DFT results

rhombohedral Ti2TlN (R3m, No. 160) was studied in MACE-MPA-0 (machine-learned potential), where its bulk modulus B equals 143 GPa.
Within PBEsol+D3(BJ), monoclinic In2AsP (Cm, No. 8) (remark: doubtful: it includes the strain energy of another functional's geometry) is found to have an energy per atom referenced to the Cm atomic arrangement of 1.250 meV per atom.
Within PBEsol+DMFT, Ti2Co3Al (P4/mmm) (-0.75% biaxial strain in the (001) plane) is found to have a long-time d-shell moment in the paramagnet (maximum over sites) of 0.506 μ_B, a maximum instantaneous local moment of a d shell of 1.607 μ_B and a quasiparticle mass enhancement of 1.592.
monoclinic K2Cd2STeSe (Cm, No. 8) (+1.5% biaxial (001) strain at constant perpendicular cell length) was studied in HSE06, where its theoretical band-gap energy equals 2.2 eV.
CdCoOS (P4/nmm) was studied in PBEsol, where its total magnetic moment per atom equals 0.2 Bohr magnetons per atom.
cubic Re3Ir (Pm-3m, No. 221) (fixed Mn3Ir cell) was studied in r²SCAN, where its mean magnitude of the group velocity on the Fermi surface equals 5.569 10⁵ m/s, its GH equals 194.4 GPa, its E_VRH equals 489.1 GPa, its stiffness matrix element C11 equals 509.6 GPa, its stiffness matrix element C44 equals 255.2 GPa and its νH equals 0.258.
Within SevenNet-l3i5 (machine-learned potential), PdNi2In (I-4m2) is found to have a bulk modulus B of 139 GPa.
MnTiSb2 (P-3m1) (spins parallel) was studied in MS-B86bl (remark: doubtful), where its volume equals 21 Å³ per atom.
rhombohedral NiCo2HfO6 (R3, No. 146) (+2.4% biaxial (0001) strain at constant perpendicular cell length) was studied in PBEsol (remark: doubtful), where its harmonic mean of the directional hole effective masses equals 4.812 m_e, its largest single-site spin moment (m_max) equals 1.466 μ_B and its E(ε) − E(0) equals 17.52 meV per atom.
Within PBEsol, orthorhombic W3MoSi2 (Fmm2, No. 42) (-2% [100] uniaxial strain) is found to have a volume of 14 Å³ per atom.
Within SevenNet-0 (machine-learned potential), hexagonal Zr2ScN (P6_3/mmc, No. 194) is found to have a GH of 27.79 GPa, an E_VRH of 75.91 GPa, a stiffness matrix element C11 of 152.0 GPa, a stiffness matrix element C12 of 76.62 GPa, a stiffness matrix element C13 of 72.08 GPa and a stiffness matrix element C33 of 114.5 GPa.
Ag3PS4 (Pmn21) (+6.75% shear strain between [001] and [010]) was studied in HSE06, where its theoretical smallest valence-to-conduction band gap at the same k-point equals 2.288 eV, its E(ε) − E(0) equals 3.915 meV per atom and its shear stress component equals 0.849 GPa. In experiments on unstrained Ag3PS4 (Pmn21), the band gap is 2.43 eV (powder, diffuse reflectance).
Within PBEsol, BePbPSb (Cc) is found to have a N(E) within ~0.2 eV of EF of 0.121 states/eV per atom, a GH of 29.86 GPa, an E_VRH of 76.19 GPa, a νH of 0.276, a longitudinal sound velocity vl (polycrystalline) of 3.904 km s⁻¹ and a polycrystalline transverse sound velocity of 2.172 km s⁻¹.
Within r²SCAN, monoclinic TaNb3As2N2 (Cm, No. 8) is found to have an average distance from the N site to its 6 nearest neighbors of 2.300 Å.
Within MACE-MPA-0 (machine-learned potential), tetragonal Ti2NiCd5 (I4/mmm, No. 139) is found to have a bulk modulus B of 83 GPa.
Within PET-OMAD-S+D3(BJ) (machine-learned potential), monoclinic C6H7NO3 (P2_1/m, No. 11) (at a pressure of 3 GPa) (remark: without LO-TO splitting) is found to have a highest-frequency Γ mode without LO–TO splitting of 3159 cm-1.
Within LC-ωPBE, NiAs-type MgTe (P63/mmc) is found to have a theoretical band-gap energy of 5.8 eV. As measured, MgTe (F-43m) has a band gap of 3.5 eV (quoted in the Experimental column of Table 1).
tetragonal Ni5MgAs (P4/mmm, No. 123) was studied in r²SCAN, where its formation energy from the elements equals -0.2 eV/atom.
Within SevenNet-l3i5 (machine-learned potential), orthorhombic Rh5NiAl6 (Cmmm, No. 65) is found to have a formation energy from the elements of -1.0 eV/atom.
Within r²SCAN, monoclinic GaIn3N2Sb2 (Pm, No. 6) (+2.4% [001] uniaxial strain) is found to have a unit-cell parameter a of 5.787 Å, a lattice parameter b of 3.251 Å, a c-axis length of 9.181 Å, a density ρ of 6.595 g cm⁻³, a mean nearest-neighbour (NN) spacing of 2.269 Å and a shortest Ga–neighbor distance in the first coordination shell of 1.958 Å.
Within HSE06, monoclinic Ag2SiSe3 (Cc, No. 9) (at a pressure of 6 GPa) is found to have a theoretical smallest valence-to-conduction band gap at the same k-point of 2.378 eV.
trigonal RbNiO6I (P312, No. 149) (at a pressure of 3 GPa) was studied in PBEsol, where its strong optical absorption onset E_onset at 10 μm⁻¹ equals 1.592 eV, its reflectance at 589 nm equals 21.27 %, its refractive index n (λ = 589 nm) equals 2.458, its extinction coefficient at 589 nm equals 0.729, its refractive index n (λ = 193 nm) equals 1.177 and its extinction coefficient at 193 nm equals 0.209.
Within PET-OMat-S (machine-learned potential), monoclinic La4Zr3ScBi2Sb2 (C2, No. 5) is found to have a volume of 29 Å³ per atom.
tetragonal CdPt5Pd2 (I4/mmm, No. 139) (+1.8% shear deformation between [001] and [100]) was studied in PBEsol, where its theoretical band-gap energy equals 0.0 eV.
Within r²SCAN, orthorhombic CaVO3 (Pnma) (at 4 GPa) is found to have a total magnetic moment per atom of 0.2 Bohr magnetons per atom.
Within EAM (force field), rhombohedral Co3Cu2 (R-3m, No. 166) is found to have a min. optical phonon freq. at Γ (imag. as negative) of 69.29 cm-1.
GaInPAs (Pmm2) was studied in evGW@r²SCAN, where its theoretical band-gap energy equals 1.2 eV.
Within r²SCAN, CuSbS (Pmn21) is found to have a density ρ of 6.124 g cm⁻³, a mean nearest-neighbour (NN) spacing of 2.433 Å, a unit-cell parameter a of 3.666 Å, a lattice parameter b of 5.201 Å, a c-axis length of 6.183 Å and an average distance from the S site to its 4 nearest neighbors of 2.432 Å.
orthorhombic Cd2PbO4 (Pbam, No. 55) was studied in LDA, where its N(E) within ~0.4 eV of EF equals 0.352 states/eV per atom.
Within HSE06, tetragonal SrCa4Mg (P4/mmm, No. 123) is found to have a theoretical band-gap energy of 0.0 eV.
C7BrF4N (Pna21) (at 1 GPa) was studied in r²SCAN+D3(BJ), where its volume equals 13 Å³ per atom. When C7BrF4N (Pna21) at ambient pressure is measured, the volume is 14.34 Å³/atom (180 K, diffraction).
Within HSE06, rhombohedral Mg2ZrPbO6 (R3, No. 146) (+2% (0001) biaxial strain) is found to have a theoretical band-gap energy of 3.8 eV.